Calculated properties

Formula	Symmetry	System	Theory	Remark	Calculated bandgap [eV]	measured
ScBaSiF	P4/nmm	+1.5% biaxial strain in the (100) plane	HSE06 hybrid DFT	doubtful: the k-points may have missed a band edge, or a crossing of bands	1.4	-
Zn-Au-Sn compound ZnAu₂Sn	Fm3̄m	on the lattice of MgAu2Sn	DFT (PBEsol)	-	0.0	-
Sn₂Pb₃S₄Se	R3m	+1.6% biaxial strain in the (0001) plane	r2SCAN meta-GGA	doubtful: the gap is so narrow that the bands may be crossed or inverted	0.1	-
OsCs₂O₂F₄	C2/m	-2.4% uniaxial strain along [001]	DFT (PBEsol)	-	1.2	-
Ti-Rh-Ga compound TiRhGa	P6₃/mmc	-	DFT (PBEsol)	-	0.0	-
zincblende ZnTe	-	-	HSEsol	-	2.1	band gap 2.3 eV (zincblende)
InAl3N4	Amm2	+3% biaxial strain in the (001) plane	vdW-DF2	-	2.3	-
GaAl2N3	Immm	+1.5% biaxial strain in the (010) plane	HSE06 hybrid DFT	-	4.0	GaAl2N3 (alloy, P63mc): band gap 4.87 eV (film, optical transmittance and reflectance)
LaNa₂SbTe₄	P2/m	-	HSE06 hybrid DFT	-	1.3	-
MgTaPt2	Pmm2	-	HSE06 hybrid DFT	-	0.0	-
TiAs (titanium arsenide)	P6₃/mmc	+1.5% uniaxial strain along [11-20]	HSE06 hybrid DFT	-	0.0	-
BaAu₂B₂ (barium gold boride)	I4/mmm	-	HSE06 hybrid DFT	-	0.0	-
Ta-Co-Ni-Cu compound TaCoNiCu	Pmmm	on the lattice of TaRuNiCu	r2SCAN meta-GGA	-	0.0	-
Cu₂InGaTe₄ (copper indium gallium telluride)	I4̄	+2.25% biaxial strain in the (110) plane, other dimensions held	PBE0	-	1.5	Cu2InGaTe4 (alloy, I-42d): band gap 1.27 eV (film, optical absorption)
hexagonal FeInO₃	-	at 12 GPa	HSE06 hybrid DFT	not the ground state; doubtful	1.9	-
Sr₄Li₃AgAs₄ (strontium lithium silver arsenide)	Imm2	-	RS-DDH+SOC	-	1.4	-